{"compound": "ordered Cd0.5Hg0.5S", "space_group": "P3m1", "system": "1/1 superlattice", "method": "r2SCAN", "volume per atom [Å3/atom]": 26}
{"compound": "SiC", "space_group": "Imm2", "system": "+0.75% biaxial strain in the (010) plane", "lab value": "unstrained SiC (51-layer polytype, R3m): volume 10.34 Å³/atom (diffraction)", "method": "PBEsol", "volume per atom [Å3/atom]": 11}
{"compound": "TlGa3Te4S4", "space_group": "P1", "method": "N12", "volume per atom [Å3/atom]": 27}
{"compound": "ordered Sn1.5Ge1.5Pb", "space_group": "R3m", "method": "PET-OMAD-S (machine-learned potential)", "volume per atom [Å3/atom]": 32}
{"compound": "AgBiO2", "space_group": "C2/m", "method": "PBEsol0", "volume per atom [Å3/atom]": 18}
{"compound": "BaSrAg2P2", "space_group": "P-3m1", "method": "r2SCANh", "volume per atom [Å3/atom]": 25}
{"compound": "Y4AsBiSb2", "space_group": "Cmmm", "system": "biaxial ε∥ = -3.6%, (001) plane", "method": "r2SCAN", "volume per atom [Å3/atom]": 28}
{"compound": "PtGe2", "space_group": "Fm-3m", "lab value": "PtGe2 (Pnnm): volume 17.39 Å³/atom (diffraction)", "method": "MACE-MPA-0 (machine-learned potential)", "volume per atom [Å3/atom]": 19}